First-principles data

| crystal | space group | case | method | V/N [A^3/atom] | measured |
|---|---|---|---|---|---|
| cubic NbAgNi4 | F-43m, cubic | - | DFT-r2SCAN | 12.4 | - |
| dhcp Au | - | - | PET-MAD-S 1.6 (machine-learned potential) | 17.8 | Au (Fm-3m): volume = 16.88 Å³/atom (293 K, diffraction) |
| beta-Sn | I4_1/amd, tetragonal | ε_[001] = +1%, uniaxial | r2SCAN-L | 28.2 | unstrained Sn (I41/amd): volume = 27.05 Å³/atom (diffraction) |
| trigonal Ti6N | P-31m, trigonal | - | PET-OMat-S (machine-learned potential) | 15.5 | - |
| tetragonal ordered W0.5Mo0.5Pt2 | P4/mmm, tetragonal | ε_[001] = +1.6%, uniaxial | DFT (LDA) | 14.8 | - |
| cubic MgZrIrIn | F-43m, cubic | ε_[110] = -1.5%, uniaxial | PET-OMat-S (machine-learned potential) | 18.1 | - |
| orthorhombic NiSi2P3 | Imm2, orthorhombic | ε_[100] = +3%, uniaxial | DFT-r2SCAN | 17.4 | - |
| monoclinic La4Se3OAt4 | Cm, monoclinic | - | PET-MAD-S 1.6+D3(BJ) (machine-learned potential) | 36.7 | - |